First-principles data

* monoclinic Co₅AgCu₂ (space group Pm), +0.8% biaxial strain in the (100) plane: MACE-MPA-0 (machine-learned potential) strain-induced change in total energy 1.198 meV/atom, mean in-plane stress (negative in compression) 1.957 GPa
* cubic Cu₂O (space group Pn3̄m), +1.2% biaxial strain in the (001) plane: MACE-MPA-0 (machine-learned potential) strain-induced change in total energy 0.738 meV/atom, mean in-plane stress (negative in compression) 0.753 GPa
* orthorhombic HfVCo₂Si₂ (space group Pmc2₁): SevenNet-0 (machine-learned potential) (remark: without LO-TO splitting) highest optical phonon frequency at Γ 424 1/cm
* alpha-Ga2O3 (space group R-3c), +0.75% uniaxial strain along [1-100]: DFT (LDA) electron effective mass 0.23 m_e [experimental value: Ga2O3 (alpha (corundum, rhombohedral), R-3c): electron mass = 0.297 m_e (film, in the basal plane, infrared ellipsometry)]
* tetragonal Gd₂Ti₂O₅Se₂ (space group I4/mmm): PBE+U ΔH_f -3.2 eV/atom
* Fe₂PCl, two-dimensional crystal, -1% uniaxial strain along a shortest lattice vector: DFT (PBEsol) (remark: doubtful: the cells may differ in a second way, such as a distortion that only some of them made, so their differences needn't come from the stated change) average nearest-neighbor distance 2.292 Å, distance between the outermost atomic planes 3.130 Å, shortest Fe–neighbor distance in the first coordination shell 2.261 Å, largest Fe–ligand distance in the first coordination shell 2.430 Å, in-plane transverse strain 2.242 %
* orthorhombic AgSb₂Au (space group Cmmm): DFT (PBEsol) electronic density of states near the Fermi level (within about 0.2 eV) 0.389 states/eV per atom, average Fermi velocity 12.19 10⁵ m/s
* cubic RbRu₂O₆ (space group Fd3̄m): DFT (PBEsol) density 5.040 g/cm³, average nearest-neighbor distance 2.027 Å, length of lattice vector a 10.04 Å, ⟨d_NN⟩ (Ru site, 6-fold coordination) 1.893 Å